Formula	Space group	System	Functional	Result	experiment
trigonal CdZnSSe	P3m1	-	DFT-PBEsol	elastic constant C33 117.7 GPa; elastic constant C44 18.07 GPa; Hill-averaged Poisson ratio 0.344; polycrystalline longitudinal elastic wave velocity vl 4.159 km s⁻¹; vt (polycrystal) 2.030 km s⁻¹; elastic-constant Debye temperature TD 237.1 K	-
B20 CoSi	P213	-	PET-OMAD-S (machine-learned potential)	atomic volume 10.5 Å3/atom	-
Ta2MoN3	P-6	-	DFT-PBEsol	ρλ perpendicular to the c-axis 11.62 10⁻¹⁶ Ω m²; ρλ figure of merit for c-axis transport 14.09 10⁻¹⁶ Ω m²; Hill-averaged Poisson ratio 0.308; polycrystalline longitudinal elastic wave velocity vl 6.354 km s⁻¹; vt (polycrystal) 3.346 km s⁻¹; elastic-constant Debye temperature TD 500.4 K	-
wurtzite AlN	-	+1% biaxial strain in the (0001) plane	DFT-PBEsol	atomic volume 10.7 Å3/atom	unstrained AlN (P63mc): volume = 10.43 Å³/atom (diffraction)